Ta2Mo2O11 [R-3m]
functional: r2SCAN+D3(BJ)-ATM
remark: doubtful
directional harmonic mean hole mass ⟨1/m_h*⟩⁻¹: 2.289 m_0

AgCuO [Cmcm], (100) biaxial strain, ε_∥ = +3%, ε_⊥ = 0
functional: PBEsol
directional harmonic mean hole mass ⟨1/m_h*⟩⁻¹: 0.944 m_0
elastic strain energy: 9.042 meV atom⁻¹
average in-plane normal stress (+ tensile, − compressive): 3.520 GPa

BaCaTi2O6 [P4/mmm], uniaxial [110] strain of +0.5%
functional: PBEsol
remark: doubtful
directional harmonic mean hole mass ⟨1/m_h*⟩⁻¹: 1.171 m_0

ottemannite ditin trisulfide, (010) in-plane biaxial strain of +2%
functional: LDA
directional harmonic mean hole mass ⟨1/m_h*⟩⁻¹: 0.749 m_0
elastic strain energy: 3.002 meV atom⁻¹
average in-plane normal stress (+ tensile, − compressive): 1.026 GPa

lithiophilite (lithium manganese(II) phosphate)
functional: PBE
directional harmonic mean hole mass ⟨1/m_h*⟩⁻¹: 2.907 m_0
maximum site-projected spin moment: 4.527 Bohr magnetons
expt.: ordered moment = 4.29 μB (olivine, for Mn)

Mg2TiSiO6 [R3]
functional: PBEsol
remark: doubtful
directional harmonic mean hole mass ⟨1/m_h*⟩⁻¹: 2.027 m_0

zinc-blende aluminium nitride, (111) biaxial strain, ε_∥ = +2%, ε_⊥ = 0
functional: PW91
directional harmonic mean hole mass ⟨1/m_h*⟩⁻¹: 0.640 m_0
elastic strain energy: 12.75 meV atom⁻¹
average in-plane normal stress (+ tensile, − compressive): 9.340 GPa

n = 2 Ruddlesden–Popper Sr3Ti2O7
functional: optB88-vdW
directional harmonic mean hole mass ⟨1/m_h*⟩⁻¹: 1.425 m_0

KPb2PCl2 [P-6m2]
functional: r2SCAN
directional harmonic mean hole mass ⟨1/m_h*⟩⁻¹: 0.617 m_0
Hill-averaged shear modulus G_H: 15.86 GPa
E_Hill: 41.32 GPa
stiffness matrix element C11: 50.57 GPa
stiffness matrix element C12: 27.17 GPa

In4PAs3 [I-42m]
functional: mBJ
directional harmonic mean hole mass ⟨1/m_h*⟩⁻¹: 0.115 m_0

grattarolaite (Fe3PO7), (0001) in-plane biaxial strain of +2.4%
functional: PBE
remark: not the ground state; doubtful
directional harmonic mean hole mass ⟨1/m_h*⟩⁻¹: 2.470 m_0
elastic strain energy: 6.712 meV atom⁻¹

Sr2ScTaO6 [Pmm2]
functional: WC
directional harmonic mean hole mass ⟨1/m_h*⟩⁻¹: 1.465 m_0